Al3Ga3N4As2 in P3m1 was studied in HSE06, where its calculated bandgap energy equals 0.00 eV.
Within HSE06, anti-ThCr2Si2-type BiLa2O2 (+1.6% biaxial strain in the (001) plane) is found to have a calculated bandgap energy of 0.00 eV.
AuK2P in Cmcm was studied in PBE0, where its calculated bandgap energy equals 1.93 eV.
Within LDA, SnKH in Ama2 (-3% biaxial strain in the (001) plane, other dimensions held) is found to have a calculated bandgap energy of 0.23 eV.
Si2GeSn in Fmm2 (at 1 GPa) was studied in vdW-DF, where its calculated bandgap energy equals 0.00 eV.
Within HSE06, AlTlMgSeTe3 in P1 is found to have a calculated bandgap energy of 1.31 eV.
Al2Ir5La in I4/mmm was studied in LDA, where its calculated bandgap energy equals 0.00 eV.
Within RS-DDH, NbScSrBaO6 in Cm (-0.5% biaxial strain in the (001) plane) is found to have a calculated bandgap energy of 4.88 eV.
AlScN2 in R-3m was studied in DD-r²SCANH, where its calculated bandgap energy equals 2.00 eV.
In2Au in Fm-3m (+1% biaxial strain in the (110) plane) was studied in r²SCAN-L, where its calculated bandgap energy equals 0.00 eV. In experiments on unstrained In2Au (Fm-3m), the band gap is 0 eV (a metal, no gap).
NiAs-type TiAs in P63/mmc (+4.5% shear strain between [11-20] and [1-100]) was studied in LAK, where its calculated bandgap energy equals 0.00 eV.
BaCuZnGa2 in I-4m2 was studied in HSE06, where its calculated bandgap energy equals 0.00 eV.